{"formula": "CsPbI2Br", "sg": "Pnma", "case": "on the r2SCAN+rVV10 structure", "xc": "DD-RSH-CAM with spin-orbit coupling", "theoretical minimum direct energy gap [eV]": 1.92}
{"formula": "rock-salt SmTe", "sg": "Fm-3m", "case": "4f electrons in the valence, on the r2SCAN+U structure", "lab value": "band gap = 0.63 eV (cubic, 4f-5d transition)", "xc": "HISS", "theoretical minimum direct energy gap [eV]": 1.77}
{"formula": "NaAsSe2", "sg": "Pbca", "case": "geometry: r2SCAN-rVV10", "lab value": "NaAsSe2 (gamma, monoclinic Pc): band gap = 1.87 eV (powder, 300 K, diffuse reflectance)", "xc": "G0W0 from HSE06", "theoretical minimum direct energy gap [eV]": 2.15}
{"formula": "jadarite LiNaHSiB3O8", "xc": "HSEsol", "theoretical minimum direct energy gap [eV]": 7.16}
{"formula": "ZnS2", "sg": "Pa-3", "xc": "HSE06+D3", "theoretical minimum direct energy gap [eV]": 2.77}
{"formula": "Ba5In4Te4S7", "sg": "Imm2", "lab value": "band gap = 2.13 eV (optical absorption edge)", "xc": "vdW-DF2", "theoretical minimum direct energy gap [eV]": 0.94}
{"formula": "stibnite Sb2S3", "sg": "Pnma", "lab value": "smallest direct gap = 1.72 eV (single crystal, direct, optical absorption)", "xc": "HSE06", "theoretical minimum direct energy gap [eV]": 2.07}
{"formula": "PtSe2", "sg": "P-3m1", "case": "based on the r2SCAN crystal structure", "xc": "LC-ωPBE", "theoretical minimum direct energy gap [eV]": 5.48}
{"formula": "Bi2Ba3TeO9", "sg": "P-3c1", "case": "based on the r2SCAN crystal structure", "xc": "G0W0 from PBE", "theoretical minimum direct energy gap [eV]": 3.55}
{"formula": "FeCuSe2", "sg": "P-42m", "case": "based on the r2SCAN crystal structure", "xc": "r2SCANh", "theoretical minimum direct energy gap [eV]": 1.49}
{"formula": "KYTe2O6", "sg": "Pnma", "xc": "r2SCAN+D3", "theoretical minimum direct energy gap [eV]": 3.33}
{"formula": "chalcocyanite (CuSO4)", "xc": "r2SCAN0", "theoretical minimum direct energy gap [eV]": 5.55}
{"formula": "marcasite-type RuAs2", "sg": "Pnnm", "case": "based on the r2SCAN crystal structure", "xc": "B3LYP", "theoretical minimum direct energy gap [eV]": 1.94}
{"formula": "B1 CaSe", "lab value": "smallest direct gap = 4.9 eV (NaCl structure, 2 K, at X)", "xc": "HSE06", "theoretical minimum direct energy gap [eV]": 4.04}
{"formula": "Cu3Mg(OH)6Cl2", "sg": "P-3m1", "xc": "PBE0", "theoretical minimum direct energy gap [eV]": 4.75}
{"formula": "CdTm2S4 thiospinel", "lab value": "optical gap = 2.4 eV (spinel, approximate, optical absorption)", "xc": "BEEF-vdW", "remark": "4f levels left out", "theoretical minimum direct energy gap [eV]": 1.34}